{"formula": "CaCoRu₂B₂", "sg": "Cmmm", "xc": "DFT-r2SCAN", "volume [Å³/atom]": 13}
{"formula": "SrCaMgSi2O7", "sg": "P21", "xc": "DFT-HSE06", "calculated band gap [eV]": 6.3}
{"formula": "Ge", "xc": "r2SCAN+rVV10", "energy of formation [eV/atom]": 0.0}
{"formula": "ScNi₅(21-31)", "sg": "P6/mmm", "xc": "DFT-r2SCAN", "surface energy [J/m2]": 2.2}
{"formula": "arcanite (K₂SO₄)", "xc": "DFT-HSE06", "calculated band gap [eV]": 7.4}
{"formula": "LiRh", "sg": "P-6m2", "xc": "DFT-PBEsol", "volume [Å³/atom]": 13}
{"formula": "CdSb₂O₅", "sg": "Pbca", "xc": "DFT-r2SCAN", "density [g/cm³]": 6.64, "energy above competing phases [meV/atom]": 49, "cohesive energy [eV/atom]": 4.00}
{"formula": "Rb₂S₅", "sg": "P2₁2₁2₁", "xc": "DFT-HSE06", "calculated band gap [eV]": 2.8}
{"formula": "Li₂HgGeSe₄", "sg": "I-42m", "xc": "DFT-HSE06", "calculated least direct gap [eV]": 1.89, "lab value": "Li2HgGeSe4 (orthorhombic, Pmn21): band gap = 2.27 eV"}
{"formula": "Ti3Mn", "sg": "Fm-3m", "xc": "DFT-r2SCAN", "largest atomic moment [μB]": 3.39, "magnetisation [T]": 0.22, "size of the spin polarisation at Fermi level [%]": 74}
{"formula": "V3MoO6", "sg": "R32", "xc": "DFT-HSE06", "calculated band gap [eV]": 0.7}
{"formula": "BaSF", "sg": "C2/m", "xc": "derived from diffusion Monte Carlo on cohesion (with LDA's fixed nodes) and from the RPA on formation and cohesion (on r2SCAN's orbitals)", "shortfall of the RPA's cohesive energy [eV per atom]": 0.23}
{"formula": "Ti₂O₃", "sg": "C2/c", "xc": "r2SCAN+U", "volume [Å³/atom]": 11, "lab value": "Ti2O3 (R-3c): volume = 10.44 Å³/atom (diffraction)"}
{"formula": "Cu₂SnS₃", "sg": "Cc", "xc": "DFT-HSE06", "calculated least direct gap [eV]": 0.59}
{"formula": "CsCl-type CoAl(111)", "xc": "DFT-r2SCAN", "work function [eV]": 4.4}
{"formula": "A15 V₃Al", "xc": "DFT-r2SCAN", "net moment [μB/atom]": 0.0}
{"formula": "Co2P2O7", "sg": "P21/c", "xc": "r2SCAN+U", "density [g/cm³]": 4.09, "energy above competing phases [meV/atom]": -15}
{"formula": "Nb2C", "sg": "Pnma", "case": "(001) surface", "xc": "DFT-r2SCAN", "surface energy [J/m2]": 3.2}
{"formula": "Ca5Y3Se8", "sg": "R-3m", "xc": "r2SCAN+rVV10", "energy of formation [eV/atom]": -2.2}
{"formula": "Bi₆WO₁₂", "sg": "R-3", "xc": "r2SCAN+rVV10", "calculated band gap [eV]": 2.6}
{"formula": "Ru₂FeSi", "sg": "R-3m", "xc": "DFT-r2SCAN", "shear modulus [GPa]": 136, "Young's modulus [GPa]": 346}
{"formula": "LaPd2Sb2", "sg": "P4/nmm", "case": "(103) surface", "xc": "DFT-r2SCAN", "surface energy [J/m2]": 0.8}
{"formula": "Pb₄Se₃S", "sg": "P4/mmm", "xc": "r2SCAN+rVV10", "density [g/cm³]": 8.06, "energy above competing phases [meV/atom]": 7, "cohesive energy [eV/atom]": 3.61}
{"formula": "BaSnS2", "sg": "P21/c", "case": "(210) surface", "xc": "DFT-r2SCAN", "surface energy [J/m2]": 0.4}